Computed values

rhombohedral PbNa<sub>2</sub>GeBr<sub>6</sub> (space group R3), at 3 GPa
functional: DFT-PBEsol
average volume per atom: 27.7 Å³ per atom

cubic NbAlSrBaO<sub>6</sub> (space group F-43m)
functional: vdW-DF3-opt1
average volume per atom: 12.2 Å³ per atom

rhombohedral Sn<sub>2</sub>Cs<sub>2</sub>O<sub>3</sub> (space group R-3m)
functional: DFT (LDA)
average volume per atom: 24.1 Å³ per atom
experimental value: Sn2Cs2O3 (Pnma): volume = 26.63 Å³/atom (diffraction)

tetragonal PtV<sub>7</sub> (space group I4/mmm)
functional: MACE-MPA-0 (machine-learned potential)
average volume per atom: 13.6 Å³ per atom